Compound	Symmetry	System	Method	Result	experiment
CsSr2AsCl2	P-6m2	-	PBEsol	lattice parameter along the a axis 4.383 Å; c-axis lattice parameter 11.93 Å	-
SrInAl₂Sb	P3m1	-	PBEsol	lattice parameter along the a axis 4.515 Å; c-axis lattice parameter 7.799 Å; calculated density 4.562 g/cc; average distance from each atom to its closest neighbor 2.826 Å; smallest interatomic separation 2.675 Å	-
ordered Sn₀.₂Si₀.₈C	R3m	substitutional antimony on the silicon site (site 4 of 4), 1 in 28	PBE	lattice parameter along the a axis 3.207 Å; c-axis lattice parameter 39.62 Å; average bond length at the dopant site (4 nearest neighbors) 2.126 Å; change in average atomic volume 1.298 %	-
ordered In₁.₅Ga₀.₅O₃	R3	substitutional tin on the indium site (site 2 of 3), 1 in 12	PBEsol	lattice parameter along the a axis 5.406 Å; c-axis lattice parameter 14.25 Å; average bond length at the dopant site (6 nearest neighbors) 2.118 Å; change in average atomic volume 0.664 %	-
Nb₂CSn MAX phase	-	substitutional indium on the tin site, 1 in 8	PBEsol	lattice parameter along the a axis 3.219 Å; c-axis lattice parameter 13.84 Å; average bond length at the dopant site (12 nearest neighbors) 3.099 Å; change in average atomic volume -0.132 %	-
ZrCuSi2	P4/nmm	-	r2SCAN	lattice parameter along the a axis 3.690 Å; c-axis lattice parameter 9.089 Å	-
cesium monosilicide	Cmcm	-	PBEsol	lattice parameter along the a axis 5.584 Å; unit cell dimension b 13.37 Å; c-axis lattice parameter 3.896 Å	-
HfTi3Si8	C2	Ga substituting for Si (next to 2 Si and 4 Ti), 1 in 24	r2SCAN	lattice parameter along the a axis 3.565 Å; unit cell dimension b 13.86 Å; c-axis lattice parameter 7.184 Å; average bond length at the dopant site (6 nearest neighbors) 2.546 Å; change in average atomic volume 0.466 %	-
La₇RuPdTe₂	Cm	substitutional chlorine on the tellurium site (7-fold site), 25% Cl	LDA	lattice parameter along the a axis 18.72 Å; unit cell dimension b 3.961 Å; c-axis lattice parameter 9.741 Å; average bond length at the dopant site (7 nearest neighbors) 3.156 Å; change in average atomic volume -2.305 %	-
SrPd5	P6/mmm	-	r2SCAN	lattice parameter along the a axis 5.417 Å; c-axis lattice parameter 4.397 Å	a = 5.41, c = 4.42 Å (quoted from Pearson's handbooks)
silver plumbite	C2/c	substitutional nitrogen on the oxygen site, 25% N	PBE	lattice parameter along the a axis 8.804 Å; unit cell dimension b 9.239 Å; c-axis lattice parameter 6.205 Å; average bond length at the dopant site (4 nearest neighbors) 2.203 Å; change in average atomic volume 0.525 %	-
GaAl₂As₃	Immm	-	PBEsol	lattice parameter along the a axis 3.747 Å; unit cell dimension b 5.263 Å; c-axis lattice parameter 11.21 Å	-